Simulation summary

At the r2SCAN+rVV10 level, PbNiO3 (Pnma) shows a density of 9.45 g/cm³, a cohesive energy of 4.45 eV/atom and a states at Fermi level of 0.11 per eV per atom.

According to DFT (r2SCAN), Mn₇Rh₃ (I4₁md, No. 109) has a largest atomic moment of 3.81 μB, a magnetisation of 0.00 T, a size of the spin polarisation at Fermi level of 0.0 % and a lead of parallel spins over the best other order of -363 meV per magnetic atom.

According to DFT (r2SCAN), DyRhGe2 (Immm) has a formation energy of -0.9 eV per atom.

According to DFT (PBE), Sr₂Bi₂O₂Se₃ (C2/m, No. 12) has a density of 6.27 g/cm³, an energy above competing phases of -54 meV/atom and a cohesive energy of 4.01 eV/atom.

At the HSE06+D3 level, Cu₃TiTe₂ (R-3m, No. 166) shows a largest atomic moment of 0.78 μB, a magnetisation of 0.09 T and a lead of parallel spins over the best other order of 14 meV per magnetic atom.

At the r2SCAN+rVV10 level, Si₃B₂C₃S₂ (P3m1, No. 156) shows a formation energy of -0.4 eV per atom.

At the r2SCAN+rVV10 level, TlSn₂Br₅ (I4/mcm, No. 140) shows a volume of 31 Å³ per atom.

According to hybrid DFT (HSE06), K2LiCuTe2 (P-6m2) has a calculated least direct gap of 1.91 eV.

At the r2SCAN+U+rVV10 level, Bi₂MnFeO₆ (Cm, No. 8) shows a volume of 13 Å³ per atom.

According to G0W0 from HSE06, K2Na2TeO5 (C2) (start: HSE06) has a least direct gap by G0W0 from HSE06 of 5.36 eV and an excess of the least direct gap over the band gap by G0W0 from HSE06 of 0.02 eV.

At the DFT (PBE) level, Pa₃USb₅ (P6₃/mcm, No. 193) shows a formation energy of -0.5 eV per atom.

At the r2SCAN+U level, NbBO4 (I41/amd) shows a formation energy of -2.9 eV per atom.

According to DFT (r2SCAN), ZrBeP (P63/mmc) has a volume of 14 Å³ per atom.

According to DFT (r2SCAN), WNiSi (Pnma) has a shear modulus of 110.2 GPa and a Young's modulus of 290 GPa.

At the hybrid DFT (HSE06) level, Sr(OH)₂·H₂O (Pc, No. 7) shows a calculated least direct gap of 6.63 eV.

Experiment gives LiPN2 (I-42d) a volume of 9.31 Å³/atom (diffraction). According to DFT (r2SCAN), LiPN₂ (I-42d, No. 122) has a volume of 9 Å³ per atom.